MnP-type iron monophosphide was studied in rev-vdW-DF2, where its D(E) averaged from about 0.4 eV below to about 0.4 eV above E<sub>F</sub> equals 0.483 states/eV per atom and its highest spin magnetic moment among all atomic sites equals 0.611 Bohr magnetons. In the lab, it shows an ordered moment of 0.4 μB (for Fe, roughly, by neutron diffraction).

Within DFT-PBEsol, CsAg2I3 [Cmcm] is found to have an electron effective mass of 0.26 m_0.

Within DFT-PBEsol, trigonal ZrSiC<sub>2</sub> [P3m1, no. 156] is found to have an E<sub>form</sub> of -0.04 eV/atom.

orthorhombic ordered SnZr<sub>0.5</sub>Ti<sub>0.5</sub>O<sub>3</sub> [Amm2, no. 38] was studied in WC (remark: doubtful: it relaxed to a cell whose proportions differ from the given one's by over 8%), where its atomic volume equals 13.5 Å³ per atom.

Within PET-OMat-S (machine-learned potential), hexagonal FeMnAs [P-62m, no. 189] ((10-10) plane strained biaxially by -3%) is found to have an E(ε) − E(0) of 15.73 meV/atom and an average in-plane stress (tensile positive) of -6.848 GPa.

cubic spinel Rh<sub>2</sub>CuO<sub>4</sub> (at p = 6 GPa) was studied in DFT-PBEsol, where its total magnetic moment per atom equals 0.11 μB/atom.

Within DFT-PBEsol, hcp osmium is found to have an atomic volume of 13.9 Å³ per atom. In the lab, Os (P63/mmc) shows a volume of 13.98 Å³/atom (diffraction).

Within DFT (LDA), trigonal ordered HfS<sub>0.5</sub>Se<sub>1.5</sub> [P3m1, no. 156] (remark: doubtful: it includes the strain energy of another functional's geometry) is found to have an E<sub>form</sub> of -1.47 eV/atom.

Within DFT (r2SCAN), orthorhombic Ga<sub>2</sub>Ca<sub>5</sub>As<sub>6</sub> [Pbam, no. 55] is found to have a computed band gap of 0.38 eV.

Within DFT (r2SCAN), HfWCSi [R3m] (+1.6% biaxial strain in the (0001) plane) is found to have an atomic volume of 14.5 Å³ per atom.

Within DFT-PBE, tetragonal Sn<sub>3</sub>Si<sub>2</sub>C [I-4m2, no. 119] (remark: without LO-TO splitting) is found to have a highest phonon wavenumber at q = 0 (without LO–TO splitting) of 447 cm⁻¹.

hexagonal ordered Sn<sub>0.5</sub>Ge<sub>0.5</sub> [P6<sub>3</sub>mc, no. 186] was studied in SevenNet-0 (machine-learned potential), where its compression modulus equals 41 GPa.